DFT results

At the r2SCAN+U level, BaLaAgFeO5 in P4/nmm shows a mean atomic volume of 14.5 Å³/atom.

At the DFT-r2SCAN level, K2Co2Si2O7(O2) in P-1 shows a mean atomic volume of 15.2 Å³/atom.

According to r2SCAN+rVV10, ZrRuF8 in P-1 (ISPIN = 1) has a mean atomic volume of 12.8 Å³/atom.

According to DFT-r2SCAN, Mg2Al2O5 in Cm has a mean atomic volume of 9.3 Å³/atom.

At the DFT-r2SCAN level, Ti2Mn3Co in P63/mmc shows a mean atomic volume of 14.2 Å³/atom.

At the r2SCAN+U level, NiSc2O5 in P-1 shows a mean atomic volume of 11.3 Å³/atom.

At the DFT-r2SCAN level, Ce3EuErN5 in Cm shows a mean atomic volume of 15.9 Å³/atom.

According to r2SCAN+rVV10, ZnIn2SnO6 in Pcca has a mean atomic volume of 12.3 Å³/atom.

At the r2SCAN+rVV10 level, WFeBi2 in P4/nmm shows a mean atomic volume of 23.2 Å³/atom.

According to DFT-r2SCAN, Sr2TiO3 in Immm has a mean atomic volume of 15.3 Å³/atom.

According to r2SCAN+rVV10, Cu2TaO4 in Cc has a mean atomic volume of 11.8 Å³/atom.

Experiment gives Al2Ge2O7 (C2/c) a volume of 11.39 Å³/atom (diffraction). At the DFT-r2SCAN level, Al2Ge2O7 in P2/m shows a mean atomic volume of 9.6 Å³/atom.

According to DFT-r2SCAN, Ce2Mn3CoB12 in Pmm2 has a mean atomic volume of 9.1 Å³/atom.

According to DFT-r2SCAN, Ba2Cl3F13 in P1 has a mean atomic volume of 18.6 Å³/atom.

At the DFT-r2SCAN level, LaCu5Si in C2/m shows a mean atomic volume of 15.7 Å³/atom.

According to r2SCAN+U, LaMnAlO4 in P3 has a mean atomic volume of 11.0 Å³/atom.